Simulation summary

Within TPSS, Zr2VN3 [Immm] is found to have a magnetic moment of 0.24 μB per atom.

LiHgMnF6 [C2/c] was studied in DFT (r2SCAN), where its magnetic moment equals 0.44 μB per atom.

Gd1 In1 N2 [R$\bar{3}$m] (+1% biaxial strain in the (0001) plane) was studied in DFT (PBE), where its magnetic moment equals 1.75 μB per atom.

In the lab, unstrained Cl2 Fe1 H4 O2 (C2/m) shows a saturation moment per atom of 0.4722 μB (in a saturating field, 4 K, static-field magnetization). Cl2 Fe1 H4 O2 [C2/m] (+1% biaxial strain in the (010) plane) was studied in hybrid DFT (HSE06), where its magnetic moment equals 0.44 μB per atom.

Ni4 Sb9 Sn3 [Cm] was studied in DFT (PBE), where its magnetic moment equals 0.00 μB per atom.

Within revPBE, spinel ZnCr$_2$O$_4$ (spins ferromagnetic) is found to have a magnetic moment of 0.86 μB per atom.

RbDyPdO3 [Imm2] was studied in DFT (PBEsol), where its magnetic moment equals 0.83 μB per atom.

Ca2ZrVO6 [P4/mmm] was studied in DFT (PBEsol) (remark: doubtful), where its magnetic moment equals 0.07 μB per atom.

In the lab, BiFeO3 (perovskite) shows a saturation moment per atom of 0.01 μB (in a saturating field, 5 K, weak ferromagnetism of canted antiferromagnet, epitaxial film, SQUID magnetometry). Within DFT (PBEsol), R-phase BiFeO$_3$ (+1% uniaxial strain along [0001]) is found to have a magnetic moment of 0.00 μB per atom.

Within SCAN, TiGa2 [P6/mmm] is found to have a magnetic moment of 0.16 μB per atom.

Bi1 Co2 Ti1 [Fm$\bar{3}$m] (on the lattice of TiCo2Sn) was studied in DFT (PBEsol), where its magnetic moment equals 0.00 μB per atom.

Mn2 Ni3 Zn1 [P4/mmm] was studied in DFT (PBE), where its magnetic moment equals 1.45 μB per atom.

Within DFT (PBE), EuCo2Si2 [I4/mmm] is found to have a magnetic moment of 1.36 μB per atom.

Within DFT (PBEsol), Fe1 Sb1 Se3 [R3] (+0.8% uniaxial strain along [11-20]) is found to have a magnetic moment of 0.00 μB per atom.

TaVS2Se2 [P3m1] was studied in DFT (LDA), where its magnetic moment equals 0.13 μB per atom.

Within LAK, C4 Cr1 Hf1 Nb2 [R3m] (remark: doubtful: the run may have ended in a false, metastable or unconverged electronic or spin state) is found to have a magnetic moment of 0.03 μB per atom.